{"compound": "Zr4MoN4", "space_group": "I4/m", "system": "+1.5% biaxial strain in the (001) plane", "method": "PBEsol", "volume per atom [A^3/atom]": 12.8}
{"compound": "CMo2PrSi2", "space_group": "P4/mmm, tetragonal", "experiment": "volume = 16.01 Å³/atom (295 K, diffraction)", "method": "r2SCAN+rVV10", "volume per atom [A^3/atom]": 16.1}
{"compound": "NbO8TaY2", "space_group": "P2, monoclinic", "method": "r²SCAN", "volume per atom [A^3/atom]": 12.3}
{"compound": "ZrAl3-type MnPd3", "system": "+1% equibiaxial strain in (100)", "experiment": "unstrained MnPd3 (I4/mmm): volume = 14.83 Å³/atom (diffraction)", "method": "PBEsol", "volume per atom [A^3/atom]": 14.4}
{"compound": "InAl2Ga2Sb3As2", "space_group": "Cm", "method": "SevenNet-l3i5 (machine-learned potential)", "volume per atom [A^3/atom]": 28.5}
{"compound": "Mg2GeO4", "space_group": "I4/mmm", "experiment": "Mg2GeO4 (Fd-3m): volume = 10.01 Å³/atom (diffraction)", "method": "r²SCAN", "volume per atom [A^3/atom]": 10.3}
{"compound": "O6ScY3", "space_group": "R-3, rhombohedral", "method": "LAK", "volume per atom [A^3/atom]": 14.5}
{"compound": "HfN2Pb", "space_group": "P4/nmm, tetragonal", "method": "vdW-DF-cx", "volume per atom [A^3/atom]": 16.1}